WSnS4 [P-6m2] by PET-OMAD-S (machine-learned potential) (remark: doubtful: it includes the strain energy of another functional's geometry) => formation energy -0.43 eV/atom
Y3Co7Pt2 [R-3m, #166] by HSE06 (remark: doubtful) => formation energy -0.44 eV/atom
ZnIn5 [Cmmm, #65] by PBEsol+D3(BJ) (remark: doubtful: it includes the strain energy of another functional's geometry) => formation energy 0.09 eV/atom
CaCuO2 [P4/mmm, #123] by RPA@r2SCAN => formation energy -1.95 eV/atom
ordered KGeAs0.5Sb0.25P0.25 [Cm, #8] by PBEsol => formation energy -0.28 eV/atom
Y2Cu2O5 [P42/m, #84] by PBEsol => formation energy -2.25 eV/atom [experimental value: Y2Cu2O5 (Pna21): formation enthalpy -2210 kJ/mol (powder, 298.15 K)]
CrMoN2 [P4/mmm, #123] by MACE-MPA-0 (machine-learned potential) => formation energy -0.26 eV/atom
Fe3Ga2Si4 [Cmcm] by PET-OMat-S (machine-learned potential) => formation energy -0.32 eV/atom